As measured, unstrained Au2S (Pn-3m) has a volume of 21.09 Å³/atom (diffraction). According to HSE06, Au2S in Pn-3m (+0.8% uniaxial strain along [111]) has a volume of 24.9 Å³ per atom.
According to r²SCAN-L, tetragonal Y₃PdAg₂ in P4/mmm, No. 123 (under 1.5 GPa) has a volume of 22.7 Å³ per atom.
According to r²SCAN+SOC, tetragonal LaGa₆Al in P4/mmm, No. 123 has a volume of 20.0 Å³ per atom.
According to PBEsol, tetragonal LuAgOSe in P4/nmm, No. 129 has a volume of 17.1 Å³ per atom.
According to PBEsol, Cr3Si-type V₃Ni has a volume of 12.2 Å³ per atom.
At the MACE-MPA-0 (machine-learned potential) level, tetragonal AlHf₄N₄ in I4/m, No. 87 (under 4 GPa) shows a volume of 12.1 Å³ per atom.
According to HSE12s+SOC, LaCo2Ge2 in I4/mmm has a volume of 16.9 Å³ per atom.
At the WC level, tetragonal BaRhCoAs₂ in I-4m2, No. 119 shows a volume of 20.0 Å³ per atom.